First-principles data

orthorhombic P [Cmcm], NSP calculation / HSEsol / theoretical Eg^dir: 2.22 eV / crystallographic density Dx: 2.38 g/cm³; vs experiment: P (P4 molecular solid): density 1.82 g/cm³ (298 K); P (orthorhombic black phosphorus (A17), Cmce): band gap 0.35 eV
monoclinic Ba2U3O11 [Cm], temperature: 600 / r2SCAN+U / maximum directional κL at 600 K from the r2SCAN+U phonon Boltzmann transport equation: 1.34 W/m-K / directionally averaged isotopically pure lattice thermal conductivity κ_lat at 600 K from the Boltzmann transport equation with r²SCAN+U: 1.22 W/m-K / four-phonon scattering fraction for heat-carrying modes at 600 K from the Boltzmann transport equation with r2SCAN+U: 21.0 % / mean free path at which the normalized cumulative κph reaches 0.5 at 600 K in r²SCAN+U BTE calculations: 3.9 nm / a-axis lattice thermal conductivity κ_lat at 600 K (r2SCAN+U, phonon BTE): 1.31 W/m-K / lattice thermal conductivity along the b axis at 600 K (BTE, r2SCAN+U): 1.17 W/m-K
AcMg2Al2 [I4/mmm] / PBEsol / modulus of rigidity: 38 GPa / modulus of elasticity: 92 GPa
orthorhombic MgCr2O4 [Cmcm] / r2SCAN+U / formation energy per atom: -2.52 eV atom⁻¹; vs experiment: MgCr2O4 (Fd-3m): formation enthalpy -418.54 kcal/mol (298 K)
monoclinic Mn7CoBi4Sb4 [C2/m] / r2SCAN / maximum local magnetic moment: 4.01 Bohr magnetons / magnetisation μ0M: 0.91 T / magnitude of the spin polarisation P at the Fermi energy: 19 % / energy gain of the FM state over the most stable alternative spin configuration: 53 meV per magnetic atom
YCrS3 [Pnma] / r2SCAN, without spin-orbit coupling, averaged at 300 K, over all directions / average hole effective mass: 2.94 m_e
trigonal ordered Ge0.25Si0.75O2 [P3_221] / Boltzmann equation in r2SCAN / off-diagonal fraction κOD/κL at 300 K (BTE, r2SCAN): 13.33 % / r2SCAN Boltzmann-transport lattice thermal conductivity anisotropy (highest/lowest direction) at 300 K: 2.29 / smallest principal value of the lattice thermal conductivity tensor at 300 K calculated with the r²SCAN functional: 3.20 W/m-K / average phonon linewidth-to-frequency ratio at 300 K from the Boltzmann transport equation with r2SCAN: 1.67 % / Tr(κL)/3 at 300 K from DFT (r2SCAN) and the Boltzmann transport equation: 4.64 W/m-K
melilite-type K2CoV2O7 / r2SCAN+U (remark: the magnetic order is undecided) / net spin moment: 0.25 μ_B/atom